Computed values

Q: What does DFT (PBEsol) give for Al4P3Sb (space group Amm2)?
A: The electron effective mass is 0.30 m_0.

Q: What does DFT (PBE) give for ZrPtP2Cl2 (space group P2/m)?
A: The volume is 21.1 Å^3/atom.

Q: What does HSE06@PBE give for Ge3SiO8 (space group P2) (uniaxial [100] strain of +1.5%)?
A: The calculated direct gap E_g,dir is 3.880 eV.

Q: What does SevenNet-0 (machine-learned potential) give for Al2NP (space group P3m1)?
A: The bulk modulus B_0 is 90 GPa.

Task: estimate the DFT (PBEsol) result for In6WO12 (space group R-3) ((0001) biaxial strain, ε = -1.5%).
Answer: strain energy per atom 4.984 meV atom⁻¹ and mean in-plane stress (negative in compression) -4.057 GPa

Task: estimate the DFT (PBEsol) result for CdGa2O4 spinel ((001) biaxial strain, ε = -0.5%).
Answer: static ε_r 11.6

Q: What does DFT (PBE) give for La2ScInO6 (space group P21/c) ([010], [001] shear strain component = +3.38%)?
A: The strain energy per atom is 3.179 meV atom⁻¹ and the σ_shear is 2.151 GPa.

Q: What does r2SCAN+D3(BJ) give for Mo3VSe8 (space group Pmm2) (+4.5% shear strain between [001] and [010])?
A: The mean NN distance is 2.504 Å, the shortest Se nearest-neighbour distance is 2.468 Å and the maximum first-shell Se–neighbour separation r_max is 2.531 Å.

Task: estimate the DFT (PBE) result for InGa2Al3As6 (space group P31m).
Answer: lowest q = 0 optical phonon frequency ν_opt (minus sign if imaginary) 59.03 cm⁻¹

Task: estimate the PBE+D3(BJ) result for ReSTe (space group P-6m2).
Answer: cell parameter a 3.311 Å, c 12.73 Å, density 9.501 g/cc and mean NN distance 2.555 Å

Q: What does PET-OMat-S (machine-learned potential) give for β-Ge3N4 (space group P63/m) (+1.2% biaxial strain in the (0001) plane)?
A: The strain energy per atom is 4.379 meV atom⁻¹ and the mean in-plane stress (negative in compression) is 4.514 GPa.

Task: estimate the r2SCAN meta-GGA result for Sc3SnC (space group Pm-3m).
Answer: lowest q = 0 optical phonon frequency ν_opt (minus sign if imaginary) 144.0 cm⁻¹

Task: estimate the TPSS result for Hf3Ti2CN4 (space group R3m).
Answer: calculated electronic band gap 0.00 eV

Task: estimate the DFT (PBEsol) result for CoFeN2 (space group P-4m2) ((001) biaxial strain, ε = +2.4%).
Answer: calculated electronic band gap 0.00 eV

Task: estimate the rVV10 result for CdSn3O4 (space group P4mm).
Answer: volume 18.6 Å^3/atom

Q: What does WC give for Al3PAsSb (space group P3m1) (remark: doubtful)?
A: The electron effective mass is 0.34 m_0.

Task: estimate the DFT (PBEsol) result for RbGeBrI2 (space group Cm) (uniaxial [001] strain of +2.4%).
Answer: mean lateral strain ε_lat -0.221 %

Task: estimate the DFT (PBE) result for HfSiC2 (space group R3m) (remark: without LO-TO splitting).
Answer: highest phonon wavenumber at q = 0 (without LO–TO splitting) 765 cm⁻¹

Task: estimate the PET-OMat-S (machine-learned potential) result for Zr2TiWSi4 (space group Pmm2).
Answer: ΔH_f -0.41 eV atom⁻¹

Q: What does DFT (PBEsol) give for Ti3CoSi8 (space group Pm-3m)?
A: The volume is 16.1 Å^3/atom.

Q: What does DFT-LDA give for CaMg2Bi2 (space group P-3m1)?
A: The volume is 28.5 Å^3/atom.
Experiment gives CaMg2Bi2 (P-3m1) a volume of 29.57 Å³/atom (173 K, diffraction).

Task: estimate the PET-OMAD-S (machine-learned potential) result for PbSn4S5 (space group I4/mmm).
Answer: volume 24.0 Å^3/atom

Q: What does DFT (PBEsol) give for Ti2CN (space group C2/m) (C2/m order)?
A: The cell parameter a is 15.60 Å, the b-axis lattice constant is 3.005 Å, the c is 5.202 Å, the density is 5.277 g/cc, the mean NN distance is 2.118 Å and the β (conventional cell) is 109.4 degrees.

Q: What does DFT (PBE) give for marcasite-type FeSe2 (space group Pnnm) (remark: doubtful)?
A: The volume is 16.7 Å^3/atom.
When it is measured, the volume is 16.51 Å³/atom (148 K, diffraction).

Task: estimate the PET-MAD-S 1.6 (machine-learned potential) result for Sn2Pb3Si3 (space group R3m) ((0001) biaxial strain, ε = -1%).
Answer: volume 31.1 Å^3/atom

Q: What does GW (G₀W₀@LDA) give for GaP?
A: The calculated direct gap E_g,dir is 2.655 eV.
Experimentally, it has a smallest direct gap of 2.77 eV (E0 transition).

Task: estimate the DFT (PBEsol) result for YAu2 (space group I4/mmm).
Answer: lowest q = 0 optical phonon frequency ν_opt (minus sign if imaginary) 79.55 cm⁻¹

Q: What does r2SCAN+rVV10 give for WSnS4 (space group Pmma) (uniaxial [010] strain of -0.5%) (remark: doubtful: it relaxed to a cell whose proportions differ from the given one's by over 8%)?
A: The electronic density of states near the Fermi level (within about 0.4 eV) is 0.290 states/eV per atom, the strain energy per atom is 0.307 meV atom⁻¹ and the σ (uniaxial, tension positive) is -0.730 GPa.

Q: What does DFT (PBE) give for LaMnO3 (space group Pm-3m)?
A: The electronic density of states near the Fermi level (within about 0.2 eV) is 0.214 states/eV per atom, the spin polarisation of the electronic states near the Fermi level is -21.25 % and the maximum local spin moment is 3.531 Bohr magnetons.
When LaMnO3 (Pnma) is measured, the ordered moment is 3.7 μB (for Mn).

Q: What does DFT (PBEsol) give for SnSi4C5 (space group Imm2) ((001) biaxial strain, ε = +1%)?
A: The reciprocal of the direction-averaged inverse hole effective mass is 0.598 m_0, the strain energy per atom is 2.579 meV atom⁻¹ and the mean in-plane stress (negative in compression) is 3.674 GPa.

Q: What does MACE-MPA-0 (machine-learned potential) give for Sr2TiNbO6 (space group I4/m) ((001) biaxial strain, ε = +1.5%)?
A: The volume is 13.2 Å^3/atom.

Q: What does MACE-MPA-0 (machine-learned potential) give for PdSnSe (space group P213)?
A: The lowest q = 0 optical phonon frequency ν_opt (minus sign if imaginary) is 64.52 cm⁻¹.